DFT results

compound	space group	case	method	remark	highest phonon wavenumber at q = 0 (without LO–TO splitting) [cm⁻¹]	observed
CrNb$_{11}$	Cmmm	-	PBEsol	without LO-TO splitting	234	-
CoHfSi$_2$Ti	I$\bar{4}$m2	-	MACE-MPA-0 (machine-learned potential)	without LO-TO splitting	549	-
NiSb$_2$V	P6$_3$/mmc	-	HSE06	without LO-TO splitting	289	-
TiFe2Al	P4/mmm	-2.25% biaxial strain in the (100) plane, other dimensions held	EAM (force field)	without LO-TO splitting	290	-
CdO$_4$Rb$_2$Ti	I$\bar{4}$	-	MACE-MPA-0 (machine-learned potential)	without LO-TO splitting	711	-
CuMn$_7$N$_2$	P4/mmm	-	MACE-MPA-0 (machine-learned potential)	without LO-TO splitting	624	-
Ir$_2$NiRu$_5$	R$\bar{3}$m	-	MACE-MPA-0 (machine-learned potential)	without LO-TO splitting	332	-
Ba2InO4	I4/mmm	-	PBEsol	without LO-TO splitting	598	-
Cs$_2$F$_6$LiN	Fm$\bar{3}$m	3 GPa	PBEsol	without LO-TO splitting	461	-
willemite-II Si3N4	I-43d	+1% biaxial strain in the (001) plane	PBEsol	without LO-TO splitting	911	unstrained Si3N4 (P63/m): highest zone-centre phonon = 1047 cm⁻¹ (Raman)
La6C2SnSb	Fm-3m	-	HSE03	without LO-TO splitting	366	-
Al$_4$AsBiPSb	Pm	-	PET-MAD-S 1.6+D3(BJ) (machine-learned potential)	without LO-TO splitting	376	-
AsPRb$_2$Si	Ima2	-	PET-OMAD-S (machine-learned potential)	without LO-TO splitting	463	-
CHN	I4mm	4 GPa	rVV10	without LO-TO splitting	3095	-
BaPt$_4$Y	F$\bar{4}$3m	-	r2SCAN	without LO-TO splitting	196	-
ordered Ba$_{0.25}$Sr$_{0.25}$Ca$_{0.5}$Se$_2$	P422	-	PBEsol	without LO-TO splitting	252	-
AlB2-type B$_2$Cr	P6/mmm	under biaxial strain of -1.5% in the (0001) plane	BEEF-vdW	without LO-TO splitting	982	-
HfSb2	Pnma	-	MACE-MPA-0 (machine-learned potential)	without LO-TO splitting	173	-
AlCr$_2$O$_6$Sc	R3	-	LDA+U	without LO-TO splitting	683	-
PtCo3Ge2	P-6m2	-	PET-OMat-S (machine-learned potential)	without LO-TO splitting	279	-
CdPbS$_4$Sn$_2$	Cmmm	-	PET-OMat-S (machine-learned potential)	without LO-TO splitting	229	-
ordered In$_{4.5}$Ga$_{0.5}$Pb	P4/mmm	-	PBEsol	without LO-TO splitting	112	-
HfInPd$_2$	P4/mmm	under biaxial strain of -0.8% in the (001) plane	MACE-MPA-0 (machine-learned potential)	without LO-TO splitting	145	-
MgMn$_2$NbO$_6$	P1	-	PBEsol	without LO-TO splitting	688	-
Pt2Ga5	R-3m	-	PBEsol	without LO-TO splitting	249	-
K$_2$O$_4$U	Cmmm	-	r2SCAN+D3(BJ)	without LO-TO splitting	694	-
TaNbSe5	C2/m	-	MACE-MPA-0 (machine-learned potential)	without LO-TO splitting	239	-
C$_2$SiTa	P$\bar{4}$m2	using the TiSiC$_2$ cell parameters	PBEsol	without LO-TO splitting	761	-
InGa2Y3N6	Amm2	-	PET-OMat-S (machine-learned potential)	without LO-TO splitting	660	-
COS	R3m	1.5 GPa	rVV10	without LO-TO splitting	1959	COS (R3m): highest zone-centre phonon = 2004 cm⁻¹ (film, 65 K, infrared transmission at normal incidence)
C$_2$Nb$_3$P$_2$Ti	P3m1	-	MACE-MPA-0 (machine-learned potential)	without LO-TO splitting	537	-
Hg4Zn2S3Te3	P3m1	-	SOGGA	without LO-TO splitting	314	-